Calculated properties

Task: estimate the r²SCAN+rVV10 result for tetragonal Fe2Zn [No. 139].
Answer: bandwidth of hyperbolic dispersion 0.00 eV, metric chroma (C*) 2, L* 78, a* (+ red, − green) 1, b* color value (+ yellow, − blue) 2 and smallest eigenvalue of the plasma frequency tensor 6.56 eV

In experiments on ZrO2 (P21/c), the volume is 11.70 Å³/atom (diffraction).
Q: What does HSE06 give for rutile-type ZrO2 [P42/mnm]?
A: The cell volume per atom is 12.8 Å^3/atom.

Task: estimate the r²SCAN+U+rVV10 result for monoclinic Mn3(SeO3)4 [No. 14].
Answer: B0 37 GPa

Q: What does r2SCAN give for orthorhombic Ba5NbN5 [No. 57]?
A: The crystal density is 5.77 g/cm3, the signed distance to the hull of all other phases (positive above) is 2 meV per atom and the atomisation energy per atom is 4.67 eV/atom.

Task: estimate the r2SCAN result for the (10-13) trigonal MnCo3Ge2 surface [No. 164].
Answer: surface energy γ 1.62 J m⁻²

Q: What does Boltzmann equation in r²SCAN+rVV10 give for rhombohedral Si8Te7Se [No. 160]?
A: The r2SCAN BTE mode-averaged phonon linewidth normalized by frequency at 300 K is 2.07 %.

In experiments on PrBi (Fm-3m), the formation enthalpy is -47.8 kcal/mol (NaCl type).
Q: What does r²SCAN+rVV10 give for PrBi [Fm-3m]?
A: The enthalpy of formation is -1.22 eV/atom.

Task: estimate the Boltzmann equation in the hybrid HSE06 result for MgSnP2 [I-42d].
Answer: coherence fraction κC/κL at 300 K (HSE06, BTE) 0.63 %, κ_lat anisotropy (most conductive over least conductive direction) at T = 300 K in HSE06 1.17, smallest eigenvalue of the HSE06 κl tensor at 300 K 19.2 W/m-K, mean fractional phonon linewidth ⟨Γ/ω⟩ at T = 300 K from HSE06 0.7 % and average lattice thermal conductivity at 300 K from the Boltzmann transport equation (HSE06) 20.28 W/m-K

Task: estimate the r²SCAN+rVV10 result for the (100) cubic In7AlP8 surface [No. 216].
Answer: surface energy γ 1.11 J m⁻²

Q: What does r2SCAN give for monoclinic TlBa2NbO6 [No. 12]?
A: The cell volume per atom is 15.0 Å^3/atom.

Task: estimate the Eliashberg theory (on r²SCAN's linear response, with PBEsol's spin-orbit correction) result for tetragonal HfZr9In2 [No. 123].
Answer: clean-limit coherence length (r2SCAN, with any SOC correction) 144 nm, λ⟨ω²⟩ (r2SCAN, with any SOC correction) 126 meV² and logarithmic average phonon frequency ω_log in r2SCAN, including any spin-orbit correction 13.0 meV

Q: What does PBEsol give for orthorhombic Ca3Zn [No. 63]?
A: The cell volume per atom is 32.8 Å^3/atom.

Q: What does HSE06 give for orthorhombic Mg2(BO3)F [No. 62]?
A: The BTE-calculated a-axis lattice thermal conductivity κL at T = 300 K at the HSE06 level is 7.40 W/m-K, the lattice thermal conductivity along the b axis at 300 K from the Boltzmann transport equation with HSE06 is 10.88 W/m-K, the c-axis lattice thermal conductivity at 300 K from the Boltzmann transport equation with HSE06 is 6.61 W/m-K, the phonon mean free path at 50% cumulative lattice thermal conductivity at 300 K (BTE, HSE06) is 18.3 nm, the directionally averaged lattice thermal conductivity κL of the isotopically pure crystal at 300 K from the HSE06 phonon BTE is 8.46 W/m-K and the four-phonon scattering fraction for heat-carrying phonons at 300 K (BTE, HSE06) is 7.7 %.

Q: What does r²SCAN+U give for cubic MgFeCr4O8 [No. 216]?
A: The crystal density is 4.71 g/cm3 and the signed distance to the hull of all other phases (positive above) is 2 meV per atom.

Q: What does r2SCAN give for tetragonal Ag2HgSiSe4 [No. 121]?
A: The shear elastic modulus is 14 GPa and the elastic modulus (E) is 38 GPa.

Q: What does r²SCAN+rVV10 give for monoclinic Sr4LaTi5O15 [No. 12]?
A: The crystal density is 5.41 g/cm3, the signed distance to the hull of all other phases (positive above) is 2 meV per atom, the atomisation energy per atom is 6.73 eV/atom and the Fermi-level density of states is 0.21 per eV per atom.